First-principles data

We ran r2SCAN+rVV10 on In5BiSe (space group P-1) and found that its cell volume per atom is 27.4 Å³ per atom. When hexagonal Bi2MnHf6 (space group P-62m, #189) is calculated with r²SCAN, the cell volume per atom is 21.8 Å³ per atom. We ran r²SCAN on orthorhombic Cr2VSc2Ge4 (space group Pnma, #62) and found that its cell volume per atom is 16.4 Å³ per atom. We ran r²SCAN on orthorhombic Ta6ScGe (space group Pmma, #51) and found that its cell volume per atom is 18.4 Å³ per atom. We ran r²SCAN on Cs2Cm2O5 (space group C2/m) and found that its cell volume per atom is 21.0 Å³ per atom. We ran r²SCAN on Be13C5N2 (space group P4/mmm) and found that its cell volume per atom is 7.2 Å³ per atom. When monoclinic V2Ti3ZnN6 (space group Pc, #7) is calculated with r²SCAN, the cell volume per atom is 9.7 Å³ per atom. We ran r2SCAN+rVV10 on monoclinic Bi4Al3Ta3 (space group Cm, #8) and found that its cell volume per atom is 24.1 Å³ per atom. When NiBBi (space group Pnma) is calculated with r2SCAN+rVV10, the cell volume per atom is 16.4 Å³ per atom. We ran r²SCAN on monoclinic ScPtTmO5 (space group Cm, #8) and found that its cell volume per atom is 11.9 Å³ per atom. We ran r²SCAN on Ru7C (space group P-6m2) and found that its cell volume per atom is 12.6 Å³ per atom. In the lab, NdPO4 (P21/c) shows a volume of 12.14 Å³/atom (diffraction). When monoclinic neodymium phosphate (NdPO4) (space group P21/c, #14) is calculated with r²SCAN, the cell volume per atom is 12.3 Å³ per atom.